Calculated properties

crystal; symmetry; case; method; result; measured
rhombohedral Al2YSc2N5; R3m, rhombohedral; -; GW (G0W0@r²SCAN); calculated smallest direct gap 2.108 eV; -
YNbO4; P2/c; -; HSEsol+SOC; calculated smallest direct gap 5.295 eV; YNbO4 (C2/c): band gap 4.4 eV (transmittance)
trigonal Ga2ZnSiO6; P-3m1, trigonal; -; HSE06+D3(BJ); calculated smallest direct gap 2.512 eV; -
trigonal WMoNaK3O8; P3m1, trigonal; uniaxial strain ε = +0.5% along [11-20]; r²SCAN+D3(BJ)-ATM; calculated smallest direct gap 5.053 eV; -
rhombohedral Zn4SSe2Te; R3m, rhombohedral; -; HSE06; "calculated smallest direct gap 1.306 eV; hole mass (harmonic mean over directions) 0.314 m_e"; -
trigonal Al2Cd2Se5; P-3m1, trigonal; -; HSE06+D3; calculated smallest direct gap 1.346 eV; -
orthorhombic PdRb2O2; Immm, orthorhombic; -; HSE06; calculated smallest direct gap 3.216 eV; -
trigonal Mg2CdO3; P-3m1, trigonal; -; rSCAN; calculated smallest direct gap 2.868 eV; -
diamond (C); -; uniaxial strain ε = -2.4% along [111]; HSE06; calculated smallest direct gap 6.785 eV; unstrained C (diamond, Fd-3m): smallest direct gap 7.3 eV
orthorhombic Zn4CdSe4Te; Imm2, orthorhombic; -; PBEsol; calculated smallest direct gap 0.656 eV; -
wurtzite CdSe; -; uniaxial strain ε = -0.75% along [11-20]; r2SCAN; calculated smallest direct gap 1.065 eV; unstrained CdSe (P63mc): band gap 1.7 eV (300 K)
rhombohedral SnBi2CaO6; R3, rhombohedral; uniaxial strain ε = -0.5% along [11-20]; AM05; calculated smallest direct gap 3.213 eV; -
orthorhombic ordered Sn0.5Si0.5O2; Cmmm, orthorhombic; -; evGW@r²SCAN; calculated smallest direct gap 5.391 eV; -
orthorhombic TlAgTe; Pnma, orthorhombic; -; AM05; calculated smallest direct gap 0.609 eV; -
monoclinic N2SeS2O2; C2/c, monoclinic; at a pressure of 1 GPa; rVV10; calculated smallest direct gap 1.264 eV; -
rhombohedral ZnBaS2; R-3m, rhombohedral; -; HSE06; calculated smallest direct gap 4.242 eV; -
rhombohedral BiCd2SbO6; R-3, rhombohedral; keeping the Zn2BiSbO6 lattice; HSE06; calculated smallest direct gap 3.515 eV; -
hexagonal CuAgBa2As2; P-6m2, hexagonal; -; HSE06; calculated smallest direct gap 0.702 eV; -
cubic V2RbCsN4; F-43m, cubic; uniaxial strain ε = -2% along [110]; r2SCAN; calculated smallest direct gap 0.745 eV; -
tetragonal B2PAs; P-4m2, tetragonal; biaxially strained by -1.5% in the (100) plane; HSE06; "calculated smallest direct gap 1.699 eV; energy relative to the unstrained cell 7.554 meV/atom; mean in-plane stress, positive in tension -6.588 GPa"; -
BTaO4; I41/amd; -; PBEsol+U; calculated smallest direct gap 3.572 eV; -
rhombohedral KCsS; R-3m, rhombohedral; -; HSE06; calculated smallest direct gap 3.254 eV; -
orthorhombic PtK2S2; Immm, orthorhombic; biaxially strained by +3% in the (010) plane, cell otherwise fixed; r2SCAN; calculated smallest direct gap 1.989 eV; -
orthorhombic Nb2Sr2O7; Cmc21, orthorhombic; -; BLYP; calculated smallest direct gap 2.912 eV; band gap 3.9 eV (layered perovskite)
rhombohedral AlGaB3N5; R3m, rhombohedral; -; DD-r²SCANH+SOC; calculated smallest direct gap 5.567 eV; -
In7AlAs8; R3m; -; r2SCAN; calculated smallest direct gap 0.275 eV; -
tetragonal AlGaCu2S4; I-4, tetragonal; -; PBEsol; calculated smallest direct gap 1.227 eV; -
tetragonal AlK2H5; P4/mmm, tetragonal; -; SCAN; calculated smallest direct gap 3.106 eV; -
tetragonal CdO; I4/m, tetragonal; uniaxial strain ε = +3.6% along [100]; DD-r²SCANH; calculated smallest direct gap 2.076 eV; unstrained CdO (Fm-3m): smallest direct gap 2.28 eV (100 K, thermoreflectance)
Ba2SrSb2; P-3m1; -; revTPSS; calculated smallest direct gap 0.711 eV; -
Ga2AlBN4; P-42m; -0.75% biaxial strain in the (001) plane; MS2; calculated smallest direct gap 2.879 eV; -
AgInI4; I-4; at 3 GPa; EV93; calculated smallest direct gap 2.033 eV; -